Simulation summary

r²SCAN+SOC gives SrLi$_2$GeSe$_2$S$_2$ in #42 a formation energy per atom of -1.38 eV atom⁻¹.
BLYP+SOC predicts that Co$_6$Ti$_4$ScLu in #139 has a magnetic moment per atom of 0.32 μ_B/atom.
DFT (LDA) predicts that AlBAs$_2$ in #115 (in the unit cell of AlBP$_2$) has a hole eff. mass (directional harmonic avg.) of 0.252 mₑ.
DD-r²SCANH predicts that β-V$_2$O$_5$ ((001) biaxial strain, ε = +1.2%) has a computed direct band gap of 3.488 eV. In the lab, unstrained V2O5 (Pmmn) shows a smallest direct gap of 2.3 eV (powder, diffuse reflectance).
DFT (LDA) gives Al$_3$Mo in #194 (remark: doubtful: it includes the strain energy of another functional's geometry) a formation energy per atom of -0.14 eV atom⁻¹.
DFT (PBEsol) gives BiTaBaO$_6$ in #149 an elastic stiffness constant C$_{13}$ of 45.61 GPa, an elastic stiffness constant C$_{33}$ of 80.50 GPa, an elastic stiffness constant C$_{44}$ of 28.93 GPa, a Poisson's ratio (Voigt–Reuss–Hill average) of 0.325, a longitudinal sound velocity v$_l$ (polycrystalline) of 4.199 km s⁻¹ and a S-wave velocity of the polycrystalline material of 2.140 km s⁻¹.
DFT (PBEsol) gives WTa$_2$ in #139 (remark: without LO-TO splitting) a highest-frequency Γ mode without LO–TO splitting of 176 cm-1.
DFT (LDA) gives Hg$_2$Cd$_2$SeTe$_3$ in #25 a formation energy per atom of -0.27 eV atom⁻¹.